Calculated properties

Formula & Symmetry & System & measured & Method & Remark & Result \\
\hline
L21 TiFe2Ga & - & -0.75% biaxial strain in the (001) plane & unstrained TiFe2Ga (Fm-3m): volume 12.54 Å³/atom (diffraction) & MACE-MPA-0 (machine-learned potential) & - & volume per atom 12.4 Å³/atom \\
Sn2Cd2Se3Te & C2/m, no. 12 & - & - & SOGGA & - & volume per atom 25.0 Å³/atom \\
Tl2Bi2Se5 & P-3m1, no. 164 & - & - & r²SCAN+rVV10 & - & heat of formation -0.38 eV atom⁻¹ \\
BiS2 & C2/m, no. 12 & at 1 GPa & - & DFT-r2SCAN & - & conduction-band effective mass 0.45 m0 \\
BaMgYTaO6 & F-43m, no. 216 & - & - & DFT-r2SCAN & - & hole conductivity effective mass (directional harmonic mean) 1.231 m0 \\
LaTi7O12 & Im-3 & - & - & DFT-HSE06 & - & maximum local spin moment 0.946 Bohr magnetons \\
SrAl2O4 & P21, no. 4 & - & volume 13.71 Å³/atom (diffraction) & rigid-ion Morse (force field) & - & volume per atom 13.3 Å³/atom \\
β-Sn & - & - & volume 27.06 Å³/atom (298 K, diffraction) & MS0 & - & volume per atom 26.9 Å³/atom \\
InPS2Se2 & P1, no. 1 & - & - & rev-vdW-DF2 & without LO-TO splitting & highest Γ-point phonon frequency 495 1/cm \\
KAlTe2 & P42/m, no. 84 & - & - & DFT-r2SCAN & - & volume per atom 48.5 Å³/atom \\
LiCd3Ta2Pd18 & I4mm & - & - & PET-OMAD-S (machine-learned potential) & - & elastic stiffness coefficient c44 83.05 GPa; Poisson's ratio (Voigt–Reuss–Hill average) 0.336; speed of sound (longitudinal, polycrystalline) 4.586 km/s; S-wave velocity of the polycrystalline material 2.279 km/s; ΘD (elastic) 308.1 K \\
TlSeS & P21/c, no. 14 & - & - & MACE-MPA-0+D3(BJ) (machine-learned potential) & - & volume per atom 28.3 Å³/atom \\